DFT results

We ran HSE06 hybrid DFT on Ge3S2Te4 in P3m1 (+1% biaxial strain in the (0001) plane, other dimensions held) and found that its D(E) averaged from about 0.2 eV below to about 0.2 eV above EF is 0.466 states/eV per atom.
We ran PBEsol+D3(BJ) on Cu2CdSiTe4 in Ama2 (remark: doubtful) and found that its electron effective mass is 0.23 m_0.
When As3Be4Cs in P4/mmm (uniaxial strain ε = -1.5% along [001]) is calculated with mBEEF, the atomic volume is 18.8 Å³ per atom.
We ran SevenNet-l3i5 (machine-learned potential) on CuHfZr in P4/nmm (remark: without LO-TO splitting) and found that its maximum zone-center phonon frequency (no LO-TO splitting) is 186 cm^-1.
When Co2FeGa in P4/mmm is calculated with DFT-LDA, the atomic volume is 10.8 Å³ per atom. In experiments on Co2FeGa (Fm-3m), the volume is 11.80 Å³/atom (diffraction).
When Br6PdSe2 in P-1 is calculated with optB88-vdW, the electron effective mass is 1.35 m_0.
When C2Mn4PtTa in Immm is calculated with HSE06 hybrid DFT (remark: doubtful: it relaxed to a cell whose proportions differ from the given one's by over 8%), the atomic volume is 13.2 Å³ per atom.
We ran HSE06 hybrid DFT on CaFe4Ge4La in P4/mmm (remark: doubtful: the cell isn't fully relaxed) and found that its net magnetization is 1.20 Bohr magnetons per atom.
We ran HSE06 hybrid DFT on AsB2Sb in Cm and found that its theoretical VBM–CBM gap is 1.28 eV.
We ran r2SCAN meta-GGA on Al3Se4 in R-3m (remark: doubtful: it includes the strain energy of another functional's geometry) and found that its formation energy from the elements is -0.82 eV/atom.
We ran r2SCAN meta-GGA on Pt4Rh3 in Immm (pressure: 8 GPa) and found that its D(E) averaged from about 0.2 eV below to about 0.2 eV above EF is 1.655 states/eV per atom.
We ran HSE06 hybrid DFT on Ag2Sn5 in C2/m (remark: doubtful: it includes the strain energy of another functional's geometry) and found that its formation energy from the elements is 0.14 eV/atom.
When AsCrSe4 in C2/m (ferromagnetic alignment) is calculated with r2SCAN+rVV10, the maximum site-projected spin moment is 2.862 Bohr magnetons.
We ran r2SCAN meta-GGA on AsCHf2 in P63/mmc (under biaxial strain of +2% in the (0001) plane) and found that its atomic volume is 16.3 Å³ per atom.
When Au8In2Bi in P-1 (-1.6% biaxial strain in the (100) plane) is calculated with MACE-MPA-0 (machine-learned potential) (remark: doubtful), the atomic volume is 20.9 Å³ per atom.
When BrCoTe in P21/m is calculated with SCAN (remark: doubtful), the electron effective mass is 0.67 m_0.